Computed values

Formula  Space group  System  experiment  Theory  Remark  Result
WMo3N4  P3m1  O substituting for N (site 8 of 8), 12.5% O  -  GGA-PBEsol  -  density of states N(E) averaged over approximately E_F ± 0.4 eV 0.449 states/eV per atom
Hf₂TiC₃  I4/mmm, No. 139  N-on-C substitution (N_C) (next to 5 Hf and 1 Ti), substitution level 1/15  -  rev-vdW-DF2  -  density of states N(E) averaged over approximately E_F ± 0.4 eV 0.159 states/eV per atom
scandium  Fm3̄m, No. 225  -  Sc (P63/mmc): Young's modulus 74 GPa; Sc (α, P63/mmc): shear modulus 29.7 GPa  DFT-LDA  -  density of states N(E) averaged over approximately E_F ± 0.4 eV 1.678 states/eV per atom; modulus of rigidity (Hill average) 27.76 GPa; isotropic Young's modulus in the Voigt–Reuss–Hill (VRH) scheme 71.98 GPa; C11 79.90 GPa; C12 48.52 GPa; C44 40.66 GPa
Ti4C3N  Pm-3m  F substituting for N, 1 in 4  -  GGA-PBE  -  density of states N(E) averaged over approximately E_F ± 0.4 eV 0.272 states/eV per atom
Y₂C₂IBr  -  neutral Br-on-I antisite defect (Br_I) in a sheet, supercell of 24 atoms  -  GGA-PBEsol  -  density of states N(E) averaged over approximately E_F ± 0.4 eV 0.270 states/eV per atom
Be₄PdZn  F4̄3m, No. 216  Al-on-Zn substitution (Al_Zn), substitution level 1/4  -  vdW-DF-C09  -  density of states N(E) averaged over approximately E_F ± 0.4 eV 0.147 states/eV per atom
gold  Fm3̄m, No. 225  -  -  r²SCAN+rVV10  doubtful  density of states N(E) averaged over approximately E_F ± 0.4 eV 0.335 states/eV per atom
IrNi₃GeSi₃  Pm, No. 6  Sb-on-Si substitution (Sb_Si) (next to 2 Ge, 1 Ir and 5 Ni), dopant: Sb, 16.7%  -  DFT-LDA  -  density of states N(E) averaged over approximately E_F ± 0.4 eV 0.320 states/eV per atom
Al₄PAs₂Sb  Cmmm, No. 65  -  -  DFT-LDA  -  density of states N(E) averaged over approximately E_F ± 0.4 eV 0.363 states/eV per atom
tungsten monophosphide(101̄0) surface  P6₃mc, No. 186  7.8 Å thick film  -  GGA-PBEsol  -  density of states N(E) averaged over approximately E_F ± 0.4 eV 0.834 states/eV per atom
Hf₂Se₃Te  P3m1, No. 156  -  -  GGA-PBE  -  density of states N(E) averaged over approximately E_F ± 0.4 eV 0.148 states/eV per atom
aluminium  Fm3̄m, No. 225  -  -  GGA-PBEsol  doubtful  density of states N(E) averaged over approximately E_F ± 0.4 eV 0.426 states/eV per atom
Cu₃Sn  P6₃/mmc, No. 194  neutral missing Sn atom (v_Sn), supercell of 24 atoms  -  GGA-PBEsol  -  density of states N(E) averaged over approximately E_F ± 0.4 eV 0.284 states/eV per atom
niobium digermanide  P3₂12, No. 153  neutral missing Nb atom (v_Nb), supercell of 27 atoms  -  GGA-PBEsol  -  density of states N(E) averaged over approximately E_F ± 0.4 eV 0.366 states/eV per atom
iron hemiboride  I4/mcm, No. 140  -  ordered moment 1.9 μB (tetragonal CuAl2-type, for Fe)  GGA-PBEsol  -  density of states N(E) averaged over approximately E_F ± 0.4 eV 0.865 states/eV per atom; spin polarization near the Fermi level -6.25 %; maximum atom-resolved spin moment 1.655 μB
GeSi₂C₂Sn  P3m1, No. 156  -  -  MS2  -  density of states N(E) averaged over approximately E_F ± 0.4 eV 0.092 states/eV per atom
SrAl₂Si₂  P3̄m1, No. 164  Ga-on-Si substitution (Ga_Si), substitution level 1/12  -  GGA-PBE  -  density of states N(E) averaged over approximately E_F ± 0.4 eV 0.177 states/eV per atom
HfNbCN  R3m  neutral C vacancy, 28-atom cell  -  DFT-LDA  -  density of states N(E) averaged over approximately E_F ± 0.4 eV 0.353 states/eV per atom
VAl  P-6m2  -  -  GGA-PBE  -  density of states N(E) averaged over approximately E_F ± 0.4 eV 0.808 states/eV per atom
Mg2Pb  Fm-3m  Cu substituting for Mg, 1 in 16  -  r2SCAN meta-GGA  -  density of states N(E) averaged over approximately E_F ± 0.4 eV 0.133 states/eV per atom
WIr₃O₈  Cmmm, No. 65  neutral H interstitial defect (Hᵢ), supercell of 24 atoms  -  r²SCAN+rVV10  -  density of states N(E) averaged over approximately E_F ± 0.4 eV 0.377 states/eV per atom
Ti₂SiGe  C2/m, No. 12  As-on-Si substitution (As_Si), dopant: As, 25%  -  PW91  -  density of states N(E) averaged over approximately E_F ± 0.4 eV 0.615 states/eV per atom
skutterudite LaRu₄P₁₂  -  neutral interstitial Ru (Ruᵢ), supercell of 34 atoms  -  BLYP  -  density of states N(E) averaged over approximately E_F ± 0.4 eV 0.183 states/eV per atom
CaPd₂Si₂  I4/mmm, No. 139  As-on-Si substitution (As_Si), substitution level 1/10  -  WC  -  density of states N(E) averaged over approximately E_F ± 0.4 eV 0.502 states/eV per atom